Simulation summary

Q: What does DFT (r2SCAN) give for RhPtMo$_2$ (#139)?
A: The density is 13.74 g/cc, the mean nearest-neighbour distance is 2.713 Å, the unit-cell edge length a is 3.836 Å, the unit-cell edge length c is 8.048 Å and the ⟨d⟩ from the Pt site to its 12 NNs is 2.757 Å.

Q: What does SevenNet-l3i5 (machine-learned potential) give for Ru$_2$YB$_2$ (#139)?
A: The Hill shear modulus is 47.25 GPa, the Hill-averaged Young's modulus is 122.4 GPa, the single-crystal elastic constant C11 is 177.2 GPa, the single-crystal elastic constant C12 is 68.84 GPa, the single-crystal elastic constant C13 is 61.10 GPa and the single-crystal elastic constant C33 is 162.5 GPa.

Q: What does hybrid DFT (HSE06) give for Al$_4$Ti$_2$La (#139)?
A: The single-crystal elastic constant C33 is 154.9 GPa, the single-crystal elastic constant C44 is 38.39 GPa, the polycrystalline Poisson's ratio ν (Hill average) is 0.263, the speed of sound (longitudinal, polycrystalline) is 6.223 km s⁻¹, the transverse wave speed c$_T$ in a polycrystalline solid is 3.528 km s⁻¹ and the θ$_D$ from the mean sound velocity is 435.4 K.

Task: estimate the DFT-PBEsol result for tantalum diarsenide (#2).
Answer: average volume per atom 17.7 Å³ per atom

Q: What does HISS give for Cd$_2$RaAs$_2$ (#164) (remark: without LO-TO splitting)?
A: The highest optical phonon frequency at Γ is 169 cm^-1.

Task: estimate the hybrid DFT (HSE06) result for In4GaP5 (I-4).
Answer: ΔH$_f$ -0.37 eV atom⁻¹

Task: estimate the HISS result for ordered Hg$_{0.8}$Mg$_{0.2}$Se$_{0.8}$Te$_{0.2}$ (#44).
Answer: average volume per atom 29.5 Å³ per atom

Task: estimate the DFT (r2SCAN) result for BiLi$_2$RbBr$_3$Cl$_3$ (#1) (-1% biaxial strain parallel to (100)).
Answer: average volume per atom 31.9 Å³ per atom

Task: estimate the DFT-PBEsol result for MgPb$_2$SSe$_2$ (#44) (under uniaxial strain of -0.75% in the [100] direction).
Answer: lowest zone-centre optic mode frequency (negative when imaginary) 38.44 cm^-1

Task: estimate the DD-r2SCANH result for barium zincate (#152) (under uniaxial strain of -2.4% in the [0001] direction).
Answer: calculated bandgap 5.12 eV

Q: What does r2SCAN+D3(BJ) give for SrGeAs$_2$O$_8$ (#12)?
A: The average volume per atom is 12.9 Å³ per atom.

Task: estimate the DFT-PBEsol result for In$_4$CdP$_4$S (#160).
Answer: single-crystal elastic constant C13 38.81 GPa, single-crystal elastic constant C33 118.2 GPa, single-crystal elastic constant C44 24.87 GPa, polycrystalline Poisson's ratio ν (Hill average) 0.306, speed of sound (longitudinal, polycrystalline) 4.669 km s⁻¹ and transverse wave speed c$_T$ in a polycrystalline solid 2.469 km s⁻¹

Q: What does DFT (r2SCAN) give for sodium dihydrogen phosphide (#44)?
A: The ΔH$_f$ is -0.26 eV atom⁻¹.

Experimentally, Pt2Nb (Immm) has a volume of 15.60 Å³/atom (diffraction).
Task: estimate the MACE-MPA-0 (machine-learned potential) result for Pt$_2$Nb (#227).
Answer: average volume per atom 16.9 Å³ per atom

Task: estimate the hybrid DFT (HSE06) result for Y2PtGe (Amm2).
Answer: average volume per atom 22.6 Å³ per atom

Task: estimate the DFT (LDA) result for CoPtNi (Imm2).
Answer: density of states N(E) averaged over approximately E$_F$ ± 0.2 eV 0.980 states/eV per atom, average Fermi velocity 3.177 10⁵ m/s, spin polarization near the Fermi level -57.15 % and maximum atom-resolved spin moment 1.773 μ_B

As measured, InP (F-43m) has a volume of 25.41 Å³/atom (diffraction).
Task: estimate the GFN1-xTB (tight binding) result for WZ indium phosphide.
Answer: average volume per atom 26.7 Å³ per atom

Task: estimate the DFT-PBEsol result for SrMg3SnN4 (Cm) (remark: doubtful).
Answer: total (electronic + ionic) dielectric constant 20.8

Q: What does DFT (r2SCAN) give for fluorite-type Sn$_2$Pt (#225)?
A: The density of states N(E) averaged over approximately E$_F$ ± 0.2 eV is 0.317 states/eV per atom, the average Fermi velocity is 9.327 10⁵ m/s, the Hill shear modulus is 27.57 GPa, the Hill-averaged Young's modulus is 76.06 GPa, the single-crystal elastic constant C11 is 149.3 GPa and the single-crystal elastic constant C12 is 83.30 GPa.

Q: What does vdW-DF3-opt2 give for PtSrGe$_3$ (#107)?
A: The average volume per atom is 20.6 Å³ per atom.

Q: What does DFT-PBEsol give for ordered YNiGe$_{0.5}$Si$_{0.5}$ (#187)?
A: The bulk modulus is 107 GPa.

Task: estimate the PET-OMat-S (machine-learned potential) result for InNi$_2$CoSb (#156).
Answer: lowest zone-centre optic mode frequency (negative when imaginary) 81.76 cm^-1

Task: estimate the SG4 result for ordered Mo$_{0.5}$W$_{0.5}$V$_4$ (#2).
Answer: density of states N(E) averaged over approximately E$_F$ ± 0.4 eV 1.349 states/eV per atom

Q: What does DFT-PBEsol give for PbCs$_2$F$_6$ (#164) (under 6 GPa)?
A: The average volume per atom is 16.8 Å³ per atom.